Simulation summary

As₅B₃Mo in P3m1, No. 156 / r2SCAN / calculated direct band gap: 0.51 eV
C₄Si₃Ti in P3m1, No. 156 / HSE06 / calculated direct band gap: 2.43 eV / calculated density: 3.57 g/cm3 / energy above the convex hull of competing phases: 237 meV/atom
BaIn₄Te₇ in Pmn2₁, No. 31 / HSE06 / calculated direct band gap: 1.59 eV / calculated Eg^SOC: 1.37 eV
As₅B₃W in P6₃mc, No. 186 / HSE06 / calculated direct band gap: 0.73 eV
CsZnAl2As3 in P42/mmc / HSE06 / calculated direct band gap: 1.21 eV
ordered W₀.₅Mo₀.₅S₂ in P3̄m1, No. 164 / HSE06 / calculated direct band gap: 1.88 eV; vs measured: W0.5Mo0.5S2 (alloy, 2H, P63/mmc): smallest direct gap 1.94 eV (80 K, reflectance spectroscopy)
rutile titanium(IV) oxide in P4₂/mnm, No. 136 / r2SCANh / calculated direct band gap: 3.10 eV / calculated density: 4.29 g/cm3 / energy above the convex hull of competing phases: 15 meV/atom; vs measured: smallest direct gap 3.2 eV (rutile), density 4.24 g/cm³ (rutile, specific gravity)
AsP₅Si₂W₂ in P3m1, No. 156 / HSE06 / calculated direct band gap: 0.89 eV
In5AsP4 in I-4 / HSE06 / calculated direct band gap: 1.21 eV
B₃F₄N₃Sn₂ in P1, No. 1 / HSE06 / calculated direct band gap: 5.10 eV / calculated Eg^SOC: 4.67 eV / calculated density: 3.43 g/cm3 / energy above the convex hull of competing phases: 44 meV/atom
Al₂O₇Si₂ in P2₁/c, No. 14 / HSE06 / calculated direct band gap: 7.12 eV / calculated density: 3.22 g/cm3 / energy above the convex hull of competing phases: 49 meV/atom; vs measured: Al2O7Si2 (metakaolinite): density 2.6 g/cm³ (298 K)
BH₂NO in P2₁/c, No. 14 / HSE06+D3 / calculated direct band gap: 6.48 eV / calculated density: 1.71 g/cm3
Br₂Cl₈Cs₄Mg₃ in Cmce, No. 64 / HSE06 / calculated direct band gap: 5.97 eV / calculated Eg^SOC: 5.86 eV
Ba₅Cu₇K₇O₁₂ in Cm, No. 8 / HSE06 / calculated direct band gap: 3.27 eV / calculated density: 4.31 g/cm3 / energy above the convex hull of competing phases: 17 meV/atom
Ag2Cr3Hf4Si3O24 in P1 / HSE06 / calculated direct band gap: 1.74 eV
pseudobrookite magnesium dititanate / HSE06 / calculated direct band gap: 4.53 eV; vs measured: band gap 3.6 eV (298 K)